{"formula": "tetragonal V7Ni", "sg": "I4/mmm", "xc": "PBEsol", "density of states within about 0.2 eV of the Fermi level [states/eV per atom]": 0.966}
{"formula": "cubic TaNbW2", "sg": "Fm-3m", "xc": "vdW-DF2", "density of states within about 0.2 eV of the Fermi level [states/eV per atom]": 0.786, "mean Fermi velocity [10⁵ m/s]": 6.396}
{"formula": "tetragonal Pd5Cu3", "sg": "P4/mmm", "xc": "WC", "density of states within about 0.2 eV of the Fermi level [states/eV per atom]": 1.147}
{"formula": "MnCoCdSi", "sg": "P4mm", "xc": "revTPSS", "density of states within about 0.2 eV of the Fermi level [states/eV per atom]": 0.380, "mean Fermi velocity [10⁵ m/s]": 4.346, "spin polarisation near the Fermi level [%]": -2.40, "largest spin moment on one atom [μB]": 2.514}
{"formula": "NbRh2Co", "sg": "Ama2", "xc": "r2SCAN", "density of states within about 0.2 eV of the Fermi level [states/eV per atom]": 0.730, "shear modulus (Hill average) [GPa]": 130.5, "Young's modulus (Hill average) [GPa]": 336.5, "Poisson's ratio (Hill average)": 0.289, "longitudinal speed of sound in a polycrystal [km/s]": 6.358, "transverse speed of sound in a polycrystal [km/s]": 3.461}
{"formula": "orthorhombic Y2Pt3Pd3", "sg": "Pmmm", "xc": "r2SCAN", "density of states within about 0.2 eV of the Fermi level [states/eV per atom]": 0.629}
{"formula": "TiWCSi", "sg": "R3m", "case": "+2.4% biaxial strain in the (0001) plane", "xc": "rSCAN", "density of states within about 0.2 eV of the Fermi level [states/eV per atom]": 0.589, "mean Fermi velocity [10⁵ m/s]": 3.498}
{"formula": "trigonal Ag7Al2", "sg": "P-3m1", "xc": "LAK", "density of states within about 0.2 eV of the Fermi level [states/eV per atom]": 0.269}
{"formula": "body-centered cubic nickel", "xc": "PBEsol", "density of states within about 0.2 eV of the Fermi level [states/eV per atom]": 1.867, "mean Fermi velocity [10⁵ m/s]": 2.413, "spin polarisation near the Fermi level [%]": -65.60, "largest spin moment on one atom [μB]": 0.579, "experimental value": "Ni (fcc, Fm-3m): ordered moment 0.6 μB (for Ni, 0 K, neutron diffraction)"}
{"formula": "cubic Mn3Sn", "sg": "Fm-3m", "case": "-4.5% strain applied along the [001] axis", "xc": "rVV10", "remark": "not the ground state; doubtful", "density of states within about 0.2 eV of the Fermi level [states/eV per atom]": 0.718, "mean Fermi velocity [10⁵ m/s]": 1.945, "spin polarisation near the Fermi level [%]": 94.16, "largest spin moment on one atom [μB]": 2.997, "magnetocrystalline anisotropy (positive for an easy axis) [meV/atom]": -0.038, "magnetocrystalline anisotropy per volume (positive for an easy axis) [MJ/m³]": -0.442, "experimental value": "unstrained Mn3Sn (P63/mmc): ordered moment 2.54 μB (single crystal, for Mn, single-crystal neutron diffraction at 300 K)"}
{"formula": "Au7Cu", "sg": "I4/mmm", "xc": "PBEsol", "remark": "doubtful", "density of states within about 0.2 eV of the Fermi level [states/eV per atom]": 0.261}
{"formula": "PdSe2", "sg": "Pnnm", "xc": "r2SCAN+D3(BJ)", "density of states within about 0.2 eV of the Fermi level [states/eV per atom]": 0.541}